{"compound": "hafnium titanate", "space_group": "I41md", "system": "at p = 15 GPa", "method": "revTPSS", "mean electron effective mass [electron masses]": 1.74}
{"compound": "HfMoO5", "space_group": "C2/m", "system": "ordered Cm structure with 86% unlike-atom pairs", "method": "PBEsol", "formation energy [eV per atom]": -2.6}
{"compound": "MnO", "space_group": "R-3m", "system": "-1.5% biaxial strain in the (0001) plane, other dimensions held", "method": "PBEsol", "net magnetic moment [μB per atom]": 0.0}
{"compound": "TiZn2", "space_group": "Fd-3m", "method": "r²SCAN", "lowest optical phonon at the zone centre (negative if imaginary) [cm⁻¹]": 102.3}
{"compound": "Ba3ZrOsO7", "space_group": "I4mm", "method": "SevenNet-0 (machine-learned potential)", "shear modulus (Hill average) [GPa]": 47.67, "Young's modulus (Hill average) [GPa]": 124.7, "elastic constant C11 [GPa]": 183.3, "elastic constant C12 [GPa]": 66.28, "elastic constant C13 [GPa]": 71.83, "elastic constant C33 [GPa]": 190.7}
{"compound": "Cs2AgInBr3Cl3", "space_group": "Fmm2", "method": "r²SCAN", "volume [Å³ per atom]": 32}
{"compound": "RuCo3Ni", "space_group": "R3m", "system": "lattice parameters set to FeCo3Ni values", "method": "r²SCAN", "calculated band gap [eV]": 0.0}
{"compound": "wurtzite boron phosphide", "method": "PBEsol+D3(BJ)", "formation energy [eV per atom]": -0.4, "experimental value": "BP (cubic, F-43m): formation enthalpy -115.5 kJ/mol (298 K)"}
{"compound": "CdZnIn4O8", "space_group": "F-43m", "system": "+1.5% uniaxial deformation along [001], cell otherwise fixed", "method": "PBE", "energy relative to the unstrained cell [meV/atom]": 1.545, "uniaxial stress, positive in tension [GPa]": 2.590}
{"compound": "δ-molybdenum mononitride", "space_group": "P63mc", "system": "[0001] axis strained uniaxially by -1.5%", "method": "PBEsol", "volume [Å³ per atom]": 10, "experimental value": "unstrained MoN (P63mc): volume 10.01 Å³/atom (diffraction)"}
{"compound": "8H-zinc sulphide", "space_group": "P63mc", "method": "PBEsol", "volume [Å³ per atom]": 19, "experimental value": "volume 19.71 Å³/atom (8-layer polytype, diffraction)"}
{"compound": "wurtzite gallium phosphide", "space_group": "P63mc", "method": "PBE+D4", "volume [Å³ per atom]": 20, "experimental value": "GaP (F-43m): volume 20.24 Å³/atom (diffraction)"}